{"compound": "Th2Cu", "space_group": "I4/mcm, tetragonal", "method": "PET-MAD-S 1.6 (machine-learned potential)", "mean atomic volume [Å3/atom]": 26, "lab value": "volume = 26.00 Å³/atom (diffraction)"}
{"compound": "L10 CoPt", "space_group": "P4/mmm, tetragonal", "method": "PBEsol", "mean atomic volume [Å3/atom]": 13, "lab value": "volume = 13.34 Å³/atom (diffraction)"}
{"compound": "L12 PdAu3", "space_group": "Pm-3m", "method": "PBE", "mean atomic volume [Å3/atom]": 17}
{"compound": "Bi2NbVO8", "space_group": "I-4m2, tetragonal", "method": "PBEsol", "mean atomic volume [Å3/atom]": 15}
{"compound": "Cd2HgSeTe2", "space_group": "Imm2, orthorhombic", "method": "PET-MAD-S 1.6 (machine-learned potential)", "mean atomic volume [Å3/atom]": 33}
{"compound": "Mg4Cd2SSe2Te3", "space_group": "Cm", "method": "PBE", "mean atomic volume [Å3/atom]": 31}
{"compound": "Na2Cd3SeS3", "space_group": "R3m, rhombohedral", "method": "PBEsol", "mean atomic volume [Å3/atom]": 25}
{"compound": "CaSbAsO6", "space_group": "P312, trigonal", "method": "PBE+D3", "mean atomic volume [Å3/atom]": 13}
{"compound": "Ga2AlN3", "space_group": "Pm, monoclinic", "method": "PET-OMat-S (machine-learned potential)", "mean atomic volume [Å3/atom]": 11}
{"compound": "TaAsP", "space_group": "C2/m, monoclinic", "method": "PBEsol", "mean atomic volume [Å3/atom]": 17}
{"compound": "SnGe5N8", "space_group": "I-4, tetragonal", "method": "PBEsol", "mean atomic volume [Å3/atom]": 12}
{"compound": "rock-salt BaSe", "space_group": "Fm-3m", "method": "SevenNet-0 (machine-learned potential)", "mean atomic volume [Å3/atom]": 37, "lab value": "volume = 35.94 Å³/atom (diffraction)"}
{"compound": "RbInS2", "space_group": "I-42d, tetragonal", "method": "MACE-MPA-0 (machine-learned potential)", "mean atomic volume [Å3/atom]": 32, "lab value": "RbInS2 (C2/c): volume = 29.33 Å³/atom (diffraction)"}
{"compound": "In8PN3As4", "space_group": "R3m", "method": "PBEsol", "mean atomic volume [Å3/atom]": 23}
{"compound": "ScGaO3", "space_group": "C2/m, monoclinic", "method": "SevenNet-l3i5 (machine-learned potential)", "mean atomic volume [Å3/atom]": 12}
{"compound": "Ba2SnNbO6", "space_group": "P4/mmm, tetragonal", "method": "PBE", "mean atomic volume [Å3/atom]": 15}
{"compound": "InGa5As3Sb3", "space_group": "Cm, monoclinic", "method": "WC", "mean atomic volume [Å3/atom]": 27}
{"compound": "antimony tribromide", "space_group": "C2/m, monoclinic", "method": "SevenNet-0+D3(BJ) (machine-learned potential)", "mean atomic volume [Å3/atom]": 33, "lab value": "SbBr3 (P212121): volume = 34.39 Å³/atom (diffraction)"}
{"compound": "Zn5S2Se2Te", "space_group": "I-4m2, tetragonal", "method": "Stillinger-Weber (force field)", "mean atomic volume [Å3/atom]": 23}
{"compound": "vacancy-ordered double perovskite rubidium hexachlorotitanate", "method": "r²SCAN", "mean atomic volume [Å3/atom]": 28, "lab value": "volume = 27.13 Å³/atom (diffraction)"}
{"compound": "Hf3InN4", "space_group": "Pm-3m, cubic", "method": "PET-OMAD-S (machine-learned potential)", "mean atomic volume [Å3/atom]": 12}
{"compound": "tantalum pentoxide", "space_group": "Pbam, orthorhombic", "method": "SevenNet-0 (machine-learned potential)", "mean atomic volume [Å3/atom]": 19, "lab value": "Ta2O5 (Pmmm): volume = 12.73 Å³/atom (diffraction)"}
{"compound": "Cu3NiAl4", "space_group": "Im-3m, cubic", "method": "MACE-MPA-0 (machine-learned potential)", "mean atomic volume [Å3/atom]": 13}
{"compound": "rock-salt TiN", "space_group": "Fm-3m", "method": "PBEsol", "mean atomic volume [Å3/atom]": 9, "lab value": "volume = 9.51 Å³/atom (diffraction)"}
{"compound": "ilmenite-type MgSnO3", "space_group": "R-3", "method": "r²SCAN", "mean atomic volume [Å3/atom]": 11}
{"compound": "Ta2NbC3", "space_group": "Immm", "method": "PET-OMat-S (machine-learned potential)", "mean atomic volume [Å3/atom]": 11}
{"compound": "MgZn5O6", "space_group": "P31m", "method": "rigid-ion Morse (force field)", "mean atomic volume [Å3/atom]": 12}
{"compound": "cristobalite-type boron arsenate", "space_group": "I-4, tetragonal", "method": "PBEsol", "mean atomic volume [Å3/atom]": 12, "lab value": "volume = 11.26 Å³/atom (diffraction)"}
{"compound": "IrPd3", "space_group": "Pm-3m, cubic", "method": "PBE", "mean atomic volume [Å3/atom]": 15}
{"compound": "yttrium scandate", "space_group": "P2_1/m, monoclinic", "method": "r²SCAN", "mean atomic volume [Å3/atom]": 13}
{"compound": "CoNiSe4", "space_group": "P2/m", "method": "PBEsol", "mean atomic volume [Å3/atom]": 17}
{"compound": "C16 Zr2Ni", "space_group": "I4/mcm, tetragonal", "method": "PET-OMat-S (machine-learned potential)", "mean atomic volume [Å3/atom]": 18, "lab value": "volume = 18.32 Å³/atom (diffraction)"}